DFT (r2SCAN) run on Nb3 W2 [I4/mmm, No. 139] finished: theoretical density = 12.60 g/cm3, mean NN distance = 2.785 angstrom, length of lattice vector a = 3.238 angstrom, cell parameter along the c axis = 16.25 angstrom, average distance from the Nb site to its first coordination shell = 2.960 angstrom
PET-MAD-S 1.6 (machine-learned potential) run on anatase TiO₂, [110] axis strained uniaxially by +1.5% finished: V/N = 11.4 A^3/atom [expt.: unstrained TiO2 (I41/amd): volume = 11.36 Å³/atom (diffraction)]